DFT results

LiAuAl2Se4 (lithium gold aluminum selenide) [I-42m, no. 121]; LDA (VWN); electron effective mass 0.17 m_e
In2Se5 (indium selenide) [Cc, no. 9], -1% strain applied along the [100] axis; HLE16; electron effective mass 0.60 m_e
sulphur dioxide [Aea2, no. 41], external pressure of 6 GPa; HSE06+D3; electron effective mass 1.55 m_e
3R-MoSe2 [R3m]; rev-vdW-DF2; electron effective mass 0.59 m_e [experimental value: MoSe2 (1H monolayer, P63/mmc): electron mass = 0.8 m_e (monolayer, temperature dependence of Shubnikov-de Haas oscillation amplitude)]